Calculations on PtCo3Al4 [P4/mmm] with mBEEF yield a calculated band gap of 0.00 eV.
Calculations on AgInSe2 [R3m] with HSE06 hybrid DFT yield a calculated band gap of 0.00 eV. Experimentally, AgInSe2 (I-42d) has a band gap of 1.18 eV.
Calculations on Cs<sub>2</sub>Cd<sub>2</sub>SnTe<sub>4</sub> [C2/m] (uniaxially strained by -3% along [100]) with HISS yield a calculated band gap of 1.86 eV.
Calculations on BeCdGeSO<sub>3</sub> [P1] with SCAN0 yield a calculated band gap of 4.41 eV.
With revM06, we obtain for In3GaTeS3 [Pm] (+1% biaxial strain in the (001) plane) a calculated band gap of 3.18 eV.
With DFT (PBEsol), we obtain for PdCd [Pnma] a calculated band gap of 0.00 eV.
With DD-RSH-CAM, we obtain for Fr2CsI3Cl6 [C2/m] a calculated band gap of 4.82 eV.
With HSE06 hybrid DFT, we obtain for Mo<sub>2</sub>S<sub>3</sub>Se [Imm2] a calculated band gap of 0.00 eV. As measured, Mo2S3Se (alloy, P63/mmc) has an optical gap of 1.79 eV (1 layer, photoluminescence).
Calculations on ZrSe [P4/nmm] with HSE06 hybrid DFT yield a calculated band gap of 0.00 eV.
Calculations on BaSrAsI [R3m] with DFT (PBEsol) yield a calculated band gap of 1.23 eV.
With LDA (VWN), we obtain for Hf2SSeTe2 [P3m1] a calculated band gap of 0.00 eV.
With M06-SX, we obtain for KAlO<sub>2</sub> [I-42d] a calculated band gap of 6.19 eV.
Calculations on MgPb<sub>2</sub>S<sub>3</sub> [P3m1] with r2SCAN meta-GGA yield a calculated band gap of 1.22 eV.
Calculations on SrInAgSe<sub>3</sub> [Cmcm] (in the SrYAgSe<sub>3</sub> lattice) with HSE06 hybrid DFT yield a calculated band gap of 0.74 eV.
Calculations on HfZrGe<sub>2</sub>O<sub>8</sub> [I-4] with HSE12s yield a calculated band gap of 6.32 eV.
With r2SCAN+D3(BJ), we obtain for Ge<sub>2</sub>SnS<sub>3</sub>Se<sub>3</sub> [P3m1] a calculated band gap of 0.16 eV.
With HSE06 hybrid DFT, we obtain for Na<sub>3</sub>VO<sub>4</sub> [I-42m] a calculated band gap of 5.58 eV.
With DFT-LDA, we obtain for B3 BeSe a calculated band gap of 2.41 eV. As measured, it has a band gap of 4.2 eV.
Calculations on Sr<sub>2</sub>AlNbO<sub>6</sub> [Fm-3m] with AM05 yield a calculated band gap of 3.01 eV.
With B3PW91, we obtain for BaLa<sub>2</sub>TiO<sub>6</sub> [C2/m] a calculated band gap of 4.78 eV.
Calculations on BeZn<sub>4</sub>Se<sub>5</sub> [R3m] with r2SCAN meta-GGA yield a calculated band gap of 2.19 eV.
With r2SCAN+SOC, we obtain for Ti<sub>2</sub>Sn<sub>2</sub>Te<sub>3</sub>SSe<sub>4</sub> [P1] (shear strain of +3.6% between the [010] and [001] directions) a calculated band gap of 0.45 eV.
Calculations on KBrCl<sub>2</sub> [R-3m] with PBE0 yield a calculated band gap of 4.39 eV.
Calculations on Pt3TeS2Se3 [Cm] (-2% uniaxial strain along [010]) with HSE06+D3(BJ) yield a calculated band gap of 0.00 eV.